We ran PET-OMAD-S (machine-learned potential) on CdZn$_{2}$S$_{3}$ (space group I-4m2) and found that its G$_{Hill}$ is 26.94 GPa, its Hill-averaged Young's modulus is 71.60 GPa, its C$_{11}$ is 112.9 GPa, its C$_{12}$ is 35.34 GPa, its C$_{13}$ is 59.27 GPa and its C$_{33}$ is 94.55 GPa.

When wurtzite InN (space group P63mc) (+1.2% uniaxial strain along [11-20]) is calculated with PBEsol, the G$_{Hill}$ is 54.27 GPa, the Hill-averaged Young's modulus is 143.4 GPa, the energy difference ΔE with respect to the unstrained lattice is 0.939 meV/atom, the applied uniaxial stress (σ > 0 for tension) is 1.790 GPa, the Hill-averaged Poisson ratio is 0.321 and the v$_{L}$ (polycrystal) is 5.452 km s⁻¹.

We ran EAM (force field) on TiAg2Al (space group P4mm) and found that its G$_{Hill}$ is 25.57 GPa, its Hill-averaged Young's modulus is 69.88 GPa, its C$_{11}$ is 141.4 GPa, its C$_{12}$ is 53.93 GPa, its C$_{13}$ is 75.23 GPa and its C$_{33}$ is 97.49 GPa.

We ran PET-OMAD-S (machine-learned potential) on Si$_{2}$As$_{2}$O (space group Cmc2$_{1}$) and found that its G$_{Hill}$ is 33.53 GPa, its Hill-averaged Young's modulus is 74.82 GPa, its Hill-averaged Poisson ratio is 0.116, its v$_{L}$ (polycrystal) is 4.532 km s⁻¹, its S-wave velocity of the polycrystalline material is 2.988 km s⁻¹ and its elastic Debye temperature θ$_{D}$ is 361.0 K.

We ran PET-OMAD-S (machine-learned potential) on gallium phosphide and found that its G$_{Hill}$ is 45.04 GPa, its Hill-averaged Young's modulus is 113.4 GPa, its C$_{11}$ is 119.0 GPa, its C$_{12}$ is 58.14 GPa, its C$_{44}$ is 58.58 GPa and its Hill-averaged Poisson ratio is 0.259. Experimentally, GaP (F-43m) has a shear modulus of 55.3 GPa (isotropic average of measured elastic constants), a Young's modulus of 142 GPa, a C11 of 141.2 GPa (cubic ZnS structure), a C12 of 62 GPa (cubic), a C44 of 71.6 GPa (293 K) and a Poisson's ratio of 0.31 (single crystal).

We ran PBEsol on In2GaN3 (space group P-3m1) and found that its G$_{Hill}$ is 94.65 GPa, its Hill-averaged Young's modulus is 243.8 GPa, its C$_{11}$ is 322.4 GPa, its C$_{12}$ is 151.7 GPa and its C$_{13}$ is 96.74 GPa.

We ran PBE on KF (space group Fm-3m) and found that its G$_{Hill}$ is 16.71 GPa, its Hill-averaged Young's modulus is 42.09 GPa, its C$_{11}$ is 59.21 GPa, its C$_{12}$ is 14.11 GPa and its C$_{44}$ is 13.65 GPa. In experiments on it, the shear modulus is 16.4 GPa (single crystal, Voigt-Reuss-Hill average of single-crystal constants), the Young's modulus is 41 GPa, the C11 is 64.8 GPa (NaCl type, single crystal, 300 K, adiabatic), the C12 is 14.6 GPa (single crystal, 300 K) and the C44 is 12.81 GPa (B1, single crystal, 298 K, adiabatic).

When RbO$_{3}$Br (space group R3m) is calculated with PBEsol, the G$_{Hill}$ is 12.81 GPa, the Hill-averaged Young's modulus is 31.46 GPa, the C$_{11}$ is 43.59 GPa, the C$_{12}$ is 12.69 GPa, the C$_{13}$ is 11.56 GPa and the C$_{33}$ is 23.06 GPa.

We ran PET-OMAD-S (machine-learned potential) on strontiofluorite (strontium fluoride) (P = 6 GPa) and found that its G$_{Hill}$ is 38.45 GPa, its Hill-averaged Young's modulus is 102.0 GPa, its C$_{11}$ is 152.6 GPa, its C$_{12}$ is 70.12 GPa, its C$_{44}$ is 36.69 GPa and its Hill-averaged Poisson ratio is 0.326. As measured, SrF2 (CaF2 type, Fm-3m) at ambient pressure has a C12 of 43.1 GPa (single crystal, 298 K). As measured, SrF2 (Fm-3m) at ambient pressure has a shear modulus of 35 GPa and a Young's modulus of 89 GPa. As measured, SrF2 (cubic, Fm-3m) at ambient pressure has a Poisson's ratio of 0.29 (polycrystal, 293 K). As measured, SrF2 (fluorite, Fm-3m) at ambient pressure has a C11 of 123.5 GPa (single crystal, 300 K, ultrasonic) and a C44 of 31.28 GPa (single crystal, 300 K, ultrasonic).

We ran PBE on cubic boron arsenide (space group F-43m) and found that its G$_{Hill}$ is 125.1 GPa, its Hill-averaged Young's modulus is 285.2 GPa, its C$_{11}$ is 266.7 GPa, its C$_{12}$ is 64.47 GPa and its C$_{44}$ is 144.3 GPa. As measured, BAs (F-43m) has a shear modulus of 128 GPa (zincblende, single crystal, averaged), a Young's modulus of 388 GPa (cubic, single crystal), a C11 of 285 GPa (cubic, single crystal, 298 K), a C12 of 79.5 GPa (zinc blende, single crystal, from C11 and literature bulk modulus) and a C44 of 149 GPa (cubic, single crystal, 298 K).

When NiCuRu (space group P3m1) is calculated with PET-OMat-S (machine-learned potential), the G$_{Hill}$ is 92.00 GPa, the Hill-averaged Young's modulus is 239.0 GPa, the C$_{11}$ is 361.2 GPa, the C$_{12}$ is 138.4 GPa, the C$_{13}$ is 112.9 GPa and the C$_{33}$ is 335.8 GPa.

When GaBAs$_{2}$ (space group P-4m2) ((001) plane strained biaxially by +1.2%) is calculated with PBEsol, the G$_{Hill}$ is 65.51 GPa, the Hill-averaged Young's modulus is 158.4 GPa, the C$_{11}$ is 179.8 GPa, the C$_{12}$ is 26.77 GPa and the C$_{13}$ is 58.73 GPa.

When SnSi$_{3}$ (space group R3m) is calculated with PET-OMAD-S (machine-learned potential), the G$_{Hill}$ is 34.45 GPa, the Hill-averaged Young's modulus is 88.72 GPa, the C$_{11}$ is 120.3 GPa, the C$_{12}$ is 45.76 GPa, the C$_{13}$ is 40.70 GPa and the C$_{33}$ is 131.5 GPa.

When SrPbW$_{2}$O$_{8}$ (space group I-4) is calculated with PET-OMAD-S (machine-learned potential), the G$_{Hill}$ is 26.42 GPa, the Hill-averaged Young's modulus is 70.42 GPa, the frequency of the highest optical mode at Γ in the computed cell is 897.1 cm⁻¹, the PbWO$_{4}$–SrWO$_{4}$ mixing energy (I41/a endmembers as reference) is -0.284 meV/atom, the Hill-averaged Poisson ratio is 0.333 and the v$_{L}$ (polycrystal) is 3.755 km s⁻¹.

When B$_{2}$NP (space group P3m1) is calculated with PET-OMat-S (machine-learned potential), the G$_{Hill}$ is 179.5 GPa, the Hill-averaged Young's modulus is 418.9 GPa, the C$_{11}$ is 425.4 GPa, the C$_{12}$ is 76.31 GPa, the C$_{13}$ is 75.65 GPa and the C$_{33}$ is 602.1 GPa.

When Cu$_{4}$IBr$_{3}$ (space group P-43m) is calculated with PET-OMAD-S (machine-learned potential), the G$_{Hill}$ is 12.67 GPa, the Hill-averaged Young's modulus is 35.16 GPa, the frequency of the highest optical mode at Γ in the computed cell is 166.8 cm⁻¹, the CuBr–CuI mixing energy (F-43m endmembers as reference) is 5.353 meV/atom, the Hill-averaged Poisson ratio is 0.388 and the v$_{L}$ (polycrystal) is 3.506 km s⁻¹.

When zinc-blende BeSe (space group F-43m) (-1.2% uniaxial strain along [110]) is calculated with PBEsol, the G$_{Hill}$ is 54.23 GPa, the Hill-averaged Young's modulus is 133.4 GPa, the energy difference ΔE with respect to the unstrained lattice is 1.213 meV/atom, the applied uniaxial stress (σ > 0 for tension) is -1.709 GPa and the Hill-averaged Poisson ratio is 0.230.

We ran PET-OMAD-S (machine-learned potential) on AuSb2 (space group Pa-3) (at 4 GPa) and found that its G$_{Hill}$ is 26.02 GPa, its Hill-averaged Young's modulus is 71.95 GPa, its C$_{11}$ is 144.6 GPa, its C$_{12}$ is 80.59 GPa, its C$_{44}$ is 22.65 GPa and its Hill-averaged Poisson ratio is 0.382.

When rocksalt lead selenide is calculated with PBE, the G$_{Hill}$ is 26.65 GPa, the Hill-averaged Young's modulus is 67.18 GPa, the C$_{11}$ is 113.5 GPa, the C$_{12}$ is 13.31 GPa, the C$_{44}$ is 16.97 GPa and the Hill-averaged Poisson ratio is 0.260. When it is measured, the shear modulus is 26.2 GPa (isotropic average of measured elastic constants), the Young's modulus is 66.9 GPa (clausthalite), the C11 is 123.7 GPa (300 K), the C12 is 19.3 GPa (300 K), the C44 is 15.9 GPa (rock salt, 298 K) and the Poisson's ratio is 0.29 (rock salt, ultrasonic sound velocity).

When NaLi3I4 (space group Pm-3m) is calculated with PET-OMAD-S (machine-learned potential), the G$_{Hill}$ is 12.77 GPa, the Hill-averaged Young's modulus is 31.68 GPa, the frequency of the highest optical mode at Γ in the computed cell is 180.0 cm⁻¹, the NaI–LiI mixing energy (Fm-3m endmembers as reference) is 20.64 meV/atom, the Hill-averaged Poisson ratio is 0.240 and the v$_{L}$ (polycrystal) is 3.005 km s⁻¹.

We ran PET-OMAD-S (machine-learned potential) on GaInP$_{2}$ (space group P3m1) and found that its G$_{Hill}$ is 34.48 GPa, its Hill-averaged Young's modulus is 88.72 GPa, its C$_{11}$ is 114.4 GPa, its C$_{12}$ is 49.53 GPa, its C$_{13}$ is 37.16 GPa and its C$_{33}$ is 148.7 GPa.

When TaSiN$_{2}$ (space group P3m1) is calculated with MACE-MPA-0 (machine-learned potential), the G$_{Hill}$ is 88.71 GPa, the Hill-averaged Young's modulus is 234.5 GPa, the C$_{11}$ is 406.2 GPa, the C$_{12}$ is 193.8 GPa, the C$_{13}$ is 163.4 GPa and the C$_{33}$ is 227.0 GPa.

We ran PBEsol on magnesium antimonide (space group P-3m1) and found that its G$_{Hill}$ is 18.96 GPa, its Hill-averaged Young's modulus is 49.92 GPa, its C$_{11}$ is 76.40 GPa, its C$_{12}$ is 39.54 GPa, its C$_{13}$ is 23.98 GPa and its C$_{33}$ is 81.60 GPa. Measurements on it find a shear modulus of 15.7 GPa (resonant ultrasound spectroscopy) and a Young's modulus of 41 GPa (approximate value).

When IrCuAl (space group P3m1) is calculated with SevenNet-0 (machine-learned potential), the G$_{Hill}$ is 47.63 GPa, the Hill-averaged Young's modulus is 132.2 GPa, the C$_{11}$ is 284.3 GPa, the C$_{12}$ is 179.5 GPa, the C$_{13}$ is 132.6 GPa and the C$_{33}$ is 313.9 GPa.

We ran PET-OMAD-S (machine-learned potential) on Zn$_{4}$Te$_{3}$O (space group P-43m) and found that its G$_{Hill}$ is 28.25 GPa, its Hill-averaged Young's modulus is 73.63 GPa, its frequency of the highest optical mode at Γ in the computed cell is 342.2 cm⁻¹, its ZnTe–ZnO mixing energy (F-43m endmembers as reference) is 165.4 meV/atom, its Hill-averaged Poisson ratio is 0.303 and its v$_{L}$ (polycrystal) is 4.100 km s⁻¹.

When fluorite-type mercuric fluoride is calculated with PBEsol, the G$_{Hill}$ is 15.96 GPa, the Hill-averaged Young's modulus is 45.53 GPa, the C$_{11}$ is 152.4 GPa, the C$_{12}$ is 77.40 GPa, the C$_{44}$ is 8.25 GPa and the frequency of the highest optical mode at Γ in the computed cell is 363.7 cm⁻¹.

When hafnium silicon selenide (space group P4/nmm) is calculated with PET-OMAD-S (machine-learned potential), the G$_{Hill}$ is 74.97 GPa, the Hill-averaged Young's modulus is 184.8 GPa, the C$_{11}$ is 212.3 GPa, the C$_{12}$ is 84.11 GPa, the C$_{13}$ is 77.94 GPa and the C$_{33}$ is 148.2 GPa.

We ran vdW-DF on gamma-CuI (space group F-43m) and found that its G$_{Hill}$ is 9.85 GPa, its Hill-averaged Young's modulus is 26.79 GPa, its C$_{11}$ is 38.77 GPa, its C$_{12}$ is 28.36 GPa, its C$_{44}$ is 15.08 GPa and its Hill-averaged Poisson ratio is 0.360. In the lab, it shows a C11 of 45.1 GPa (sphalerite), a C12 of 30.7 GPa (sphalerite) and a C44 of 18.2 GPa (sphalerite).

When PbAs$_{2}$O$_{6}$ (space group P-31m) is calculated with PET-OMAD-S (machine-learned potential), the G$_{Hill}$ is 54.44 GPa, the Hill-averaged Young's modulus is 141.4 GPa, the C$_{11}$ is 258.2 GPa, the C$_{12}$ is 110.1 GPa, the C$_{13}$ is 63.14 GPa and the C$_{33}$ is 137.5 GPa.

We ran PET-OMAD-S (machine-learned potential) on BPSe$_{4}$ (space group I-4) and found that its G$_{Hill}$ is 17.15 GPa, its Hill-averaged Young's modulus is 42.81 GPa, its C$_{11}$ is 53.14 GPa, its C$_{12}$ is 1.96 GPa, its C$_{13}$ is 26.81 GPa and its C$_{33}$ is 44.58 GPa.

We ran PET-OMAD-S (machine-learned potential) on YScTa2O8 (space group P2) and found that its G$_{Hill}$ is 46.02 GPa, its Hill-averaged Young's modulus is 122.9 GPa, its frequency of the highest optical mode at Γ in the computed cell is 802.7 cm⁻¹, its YTaO$_{4}$–ScTaO$_{4}$ mixing energy (P2/c endmembers as reference) is 20.37 meV/atom, its Hill-averaged Poisson ratio is 0.335 and its v$_{L}$ (polycrystal) is 5.085 km s⁻¹.

When AgCuAl$_{2}$ (space group P2/m) is calculated with EAM (force field) (remark: doubtful: it relaxed to a cell whose proportions differ from the given one's by over 8%), the G$_{Hill}$ is 39.60 GPa, the Hill-averaged Young's modulus is 107.1 GPa, the Hill-averaged Poisson ratio is 0.352, the v$_{L}$ (polycrystal) is 5.385 km s⁻¹, the S-wave velocity of the polycrystalline material is 2.570 km s⁻¹ and the elastic Debye temperature θ$_{D}$ is 344.4 K.